Computed values

## MoB [I41/amd]
r2SCAN results
atomic volume: 10.3 Å³/atom
measured: volume 10.23 Å³/atom (diffraction)

## ZnBi2O6 [P42/mnm]
LAK results
atomic volume: 13.2 Å³/atom

## Al₆GaP₇ [Cm, #8], under biaxial strain of -3% in the (010) plane
GFN1-xTB (tight binding) results
atomic volume: 20.8 Å³/atom

## Co₂FeSi₆ [P3̄m1, #164]
PBEsol results
atomic volume: 12.6 Å³/atom

## Ba₂NbO₆Zr [Fm3̄m, #225]
PBEsol results
atomic volume: 14.1 Å³/atom

## MgO₃Si [C2/m, #12], +2.25% [010] uniaxial strain
PBEsol results
atomic volume: 10.2 Å³/atom
measured: unstrained MgO3Si (Pbca): volume 10.42 Å³/atom (diffraction)

## WSiC2 [P63mc], +1.5% uniaxial strain along [11-20]
PBE results
atomic volume: 11.9 Å³/atom

## Al₂As₂GaP [I4̄m2, #119]
r2SCAN results
atomic volume: 22.0 Å³/atom

## Br₂MnS₂Ti [Pmm2, #25]
rev-vdW-DF2 results
atomic volume: 21.8 Å³/atom

## HfO₆SnSr₂ [P4/mmm, #123]
PBEsol results
atomic volume: 13.6 Å³/atom

## CNbW [P3m1, #156]
AM05 results
atomic volume: 13.0 Å³/atom

## Cr2SeTe [P4mm]
LDA results
atomic volume: 19.2 Å³/atom